ScTaFeCo in P4mm, #99, neutral Co-on-Ta antisite, simulation box of 32 atoms
functional: PBE
avg. 1NN radial relaxation around the defect (+ outward, − inward): 0.035 Å
largest atomic shift in the host crystal: 0.119 Å

BaSrTiNbO6 in Pmmm
functional: PBEsol
E_f: -3.33 eV atom⁻¹

Ba2ZrPbO6 in P4/mmm
functional: PBEsol
V/N: 15.2 Å^3/atom

Hf2CSn MAX phase in P63/mmc, #194, Pb dopant on a Sn site, 12.5% Pb substitution
functional: PBE
remark: doubtful
N(E) within ~0.4 eV of E_F: 0.369 states/eV per atom

TiSi (titanium monosilicide) in Cmmm, #65
functional: PET-OMat-S (machine-learned potential)
V/N: 14.6 Å^3/atom

(10-10)-oriented 4H-silicon carbide surface, 8.0 Å thick hydrogen-passivated film
functional: PBE+D3(BJ)
conduction band minimum below the vacuum level: 2.28 eV

Si2GeSn in Pm, Pb substituting for Sn (next to 3 Ge and 1 Si), under +1.5% of biaxial strain in the (010) plane ({11-20} on the underlying hexagonal axes), 12.5% Pb
functional: PBE
length of lattice vector a: 7.239 Å
cell length b: 4.099 Å
lattice parameter c: 7.274 Å
average distance from the dopant site to its 4 nearest neighbors: 2.676 Å
per-atom volume change ΔV/V_0: 0.119 %

GeSi4 in R-3m, #166
functional: GFN1-xTB (tight binding)
calculated largest energy gap near the Fermi level: 0.448 eV
calculated energy gap between occupied and unoccupied states: 0.448 eV
measured: Si0.8Ge0.2 (alloy, amorphous): optical gap = 1.62 eV (film, hydrogenated (a-Si1-xGex:H), glow discharge)

scheelite-type YVO4 in I41/a, (001) surface, 5.6 Å film
functional: PBEsol
γ_surf: 0.74 J m⁻²

(1 0 0)-oriented FeNiSi2 surface in P21, #4, 8.9 Å thick film
functional: PBE
remark: doubtful
γ_surf: 1.59 J m⁻²

HfSnS4 in P3m1, #156, As dopant on a S site (site 4 of 4), 6.25% As substitution
functional: HSE06
remark: doubtful: differences from other cells or methods may come from unequal k-meshes, smearings or other settings
net spin magnetic moment per cell: 1 Bohr magnetons
maximum local spin moment: 0.286 Bohr magnetons

(1 1 0)-oriented Mg2PtAg surface in P4/mmm, #123, 6.6 Å thick film
functional: PBE
remark: doubtful
N(E) within ~0.2 eV of E_F: 0.388 states/eV per atom

PtPdSi2 in Pmc21, #26, Sn dopant on a Si site (next to 2 Pd, 4 Pt and 2 Si), doped with 12.5% tin, biaxially strained by +2.4% in the ordered crystal's own (010) plane
functional: PBE
N(E) within ~0.4 eV of E_F: 0.273 states/eV per atom

Sc3Ga2AlN6 in P3m1, #156
functional: HSEsol
calculated largest energy gap near the Fermi level: 3.683 eV
calculated energy gap between occupied and unoccupied states: 3.683 eV

(11-20)-oriented AlGaN2 surface in P3m1, #156, 6.3 Å thick film
functional: HSE06@PBE
calculated direct gap E_g,dir: 3.413 eV

Zr2Si2SeS in P4mm, #99
functional: PET-OMAD-S (machine-learned potential)
Hill shear modulus: 75.45 GPa
E_VRH: 186.5 GPa
elastic constant C11: 218.3 GPa
elastic constant C12: 81.99 GPa
elastic constant C13: 75.10 GPa
elastic constant C33: 167.5 GPa

BiTeI, Si substituting for Bi in a sheet, under +0.75% of biaxial strain in its plane, 25% Si
functional: HSE06
remark: doubtful
calculated largest energy gap near the Fermi level: 0.823 eV

Fe (iron) in Fm-3m, #225, (1 1 1) facet, 9.8 Å thick film
functional: PBEsol
remark: doubtful
N(E) within ~0.2 eV of E_F: 1.605 states/eV per atom
spin polarization near E_F: 14.48 %
maximum local spin moment: 1.233 Bohr magnetons

(0 0 1)-oriented alpha-cristobalite silica surface in P41212, #92, 5.2 Å thick film
functional: LDA
calculated band gap: 3.39 eV
measured: SiO2 (P3221): optical gap = 8.5 eV (the onset of absorption, not the exciton's peak, at 80 K, by optical absorption, on a single crystal)

Na3AgIn2 in Fd-3m
functional: LAK
remark: doubtful: the average over energy may be far from the value at the Fermi level itself, and can even change the other way
N(E) within ~0.4 eV of E_F: 0.333 states/eV per atom

SnHfGe2 in R3m, #160, As dopant on a Ge site (next to 3 Hf and 1 Sn), 25% As substitution
functional: PBEsol
N(E) within ~0.4 eV of E_F: 0.419 states/eV per atom

(0 1 0)-oriented monoclinic sodium hydroxide surface in P21/m, #11, 6.8 Å thick film
functional: SCAN
E_vac − E_VBM: 4.42 eV

In6SbAs2P3 in P31m, #157
functional: r2SCAN+rVV10
Hill shear modulus: 29.08 GPa
E_VRH: 75.38 GPa
maximum zone-centre phonon frequency ω_max of the modelled cell: 315.2 cm-1
mixing energy relative to In2AsP and In2SbP in the P3m1 structure: -0.725 meV atom⁻¹
Hill-averaged Poisson ratio: 0.296
estimated Vickers hardness (empirical correlation): 4.391 GPa

NbNiSi in P42/mmc, #131
functional: PBE
remark: without LO-TO splitting
highest Γ-point phonon frequency: 314 cm-1